Computed values

[r²SCAN] TaAsO4 (Pc): cell volume per atom = 12.9 Å3/atom
[r²SCAN] Y2NiGe6 (Cmmm, orthorhombic): cell volume per atom = 19.2 Å3/atom
[r²SCAN] TiNbMoAl (F-43m, cubic): cell volume per atom = 16.4 Å3/atom
[r²SCAN] KV2O4(IO3)3 (Ima2, orthorhombic): cell volume per atom = 15.1 Å3/atom; vs expt.: volume = 15.30 Å³/atom (293 K, diffraction)
[r²SCAN+U] Sr2CuFeO6 (P4/mmm, tetragonal): cell volume per atom = 11.3 Å3/atom
[r²SCAN] Ca5Mg4Rh4 (I4/m, tetragonal): cell volume per atom = 22.2 Å3/atom
[r²SCAN] ZrPdIn (P6_3/mmc, hexagonal): cell volume per atom = 19.0 Å3/atom
[r²SCAN+rVV10] Li3YI6 (lithium yttrium iodide) (C2, monoclinic): cell volume per atom = 32.9 Å3/atom